formula & space group & case & theory & remark & calculated band gap Eg [eV] & measured \\
\hline
CrMoC2 & R-3m & -2% biaxial strain in the (0001) plane & rSCAN & - & 0.00 & - \\
barium bismuth antimonide (Ba₄BiSb) & No. 107 & -2.4% biaxial strain in the (001) plane, other dimensions held & DFT (LDA) & - & 0.00 & - \\
tungsten molybdenum rhenium selenide (W₂MoReSe₈) & No. 6 & +2.4% uniaxial strain along [100], other dimensions held & PBE+D3(BJ) & - & 0.00 & - \\
cesium palladium carbide (Cs₂PdC₂) & No. 164 & - & GW (G0W0@PBE) & - & 2.34 & - \\
ordered In₀.₅Ga₀.₅N & No. 156 & -0.5% uniaxial strain along [11-20] & GW (G0W0@PBE) & - & 0.86 & In0.5Ga0.5N (alloy, wurtzite, P63mc): band gap 1.75 eV (film, 295 K, optical absorption) \\
MgZn2Te3 & P3m1 & -0.8% biaxial strain in the (11-20) plane & DFT-PBEsol & - & 1.27 & - \\
rock-salt SrS & - & at 6 GPa & DFT (LDA) & - & 2.08 & SrS (Fm-3m) at ambient pressure: band gap 4.1 eV \\
Al₄NPAs₂ & No. 160 & on the lattice of Ga4NPAs2 & DFT-PBE & - & 0.00 & - \\
palladium ruthenium platinum germanide (Pd₂RuPtGe₄) & No. 6 & - & DFT-PBEsol & - & 0.00 & - \\
aluminum nitride (AlN) & - & at 5 GPa & GW (G0W0@PBE) & - & 6.01 & AlN (wurtzite, P63mc) at ambient pressure: band gap 6.02 eV (298 K) \\
Si4CGe3 & Amm2 & - & rVV10 & - & 0.00 & - \\
tin platinum sulfide (SnPt₂S₆) & No. 162 & +2% biaxial strain in the (0001) plane & rev-vdW-DF2 & - & 0.65 & - \\
HfZrO₃S & No. 25 & on the lattice of HfZrO3Se & PBE0@PBE & - & 3.75 & - \\
iron oxide (Fe₂O₃) & No. 167 & -3% biaxial strain in the (0001) plane & revPBE & - & 0.00 & unstrained Fe2O3 (α, R-3c): band gap 2.2 eV (pure) \\
Al₃AsSb₂ & No. 156 & - & HSE06@PBE & - & 1.06 & - \\
ordered Cd₀.₇₅Zn₀.₂₅Se & No. 156 & +1.5% uniaxial strain along [11-20] & DFT-PBEsol & - & 0.54 & - \\
ordered Cd₀.₂₅Zn₀.₇₅S & No. 156 & -1% biaxial strain in the (0001) plane & PW91 & - & 1.59 & Cd0.25Zn0.75S (alloy, P63mc): band gap 3.2 eV (film, optical absorption) \\
gallium tantalum oxide (GaTaO₄) & No. 36 & at 5 GPa & DFT-PBEsol & - & 2.71 & GaTaO4 (P2/c) at ambient pressure: band gap 4.61 eV (powder, diffuse reflectance) \\
Sc₂SeTe₂ & No. 160 & - & DFT (LDA) & - & 0.35 & - \\
PbBiFeTiO₆ & No. 44 & +3% biaxial strain in the (001) plane & DFT (LDA) & - & 0.66 & - \\
B1 SrTe & - & - & DFT-PBE & - & 1.78 & smallest direct gap 3.6 eV (optical spectroscopy) \\
tungsten molybdenum oxide (W₂MoO₉) & No. 65 & +1.6% biaxial strain in the (001) plane, other dimensions held & PW91 & doubtful: the gap is so narrow that the bands may be crossed or inverted & 0.13 & - \\
type-VIII clathrate Si & - & at 1.5 GPa & PBE0@PBE & - & 2.49 & Si (diamond, Fd-3m) at ambient pressure: band gap 1.12 eV (300 K) \\
ordered Sn₀.₂₅Si₀.₂₅Ge₀.₅ & No. 160 & +1.6% biaxial strain in the (0001) plane, other dimensions held & LAK & - & 0.00 & - \\
CaSbO₃ & No. 221 & - & DFT-PBE & - & 0.00 & - \\
aluminum tantalum niobium oxide (Al₂TaNbO₈) & No. 8 & +2.4% biaxial strain in the (010) plane & HSE06@PBE & - & 5.73 & - \\
Zr₂Sn₂S₇Se & No. 156 & at 2 GPa & RPBE & - & 0.46 & - \\
Pb2SeTe & Pm & +1.5% biaxial strain in the (010) plane & DFT (r2SCAN) & - & 0.83 & unstrained PbSe0.5Te0.5 (alloy, Fm-3m): band gap 0.3 eV (300 K, optical gap) \\
tantalum indium selenide (TaInSe₂) & No. 187 & - & PW91 & - & 0.00 & - \\
lanthanum yttrium lutetium oxide (La₂YLuO₆) & No. 156 & - & HSE06@PBE & - & 5.97 & - \\
SnNbS₂Se₂ & No. 156 & - & optB88-vdW & - & 0.00 & - \\
Cs2SnI6 & Fm-3m & +2% uniaxial strain along [111] & HSE06@PBE & - & 0.99 & - \\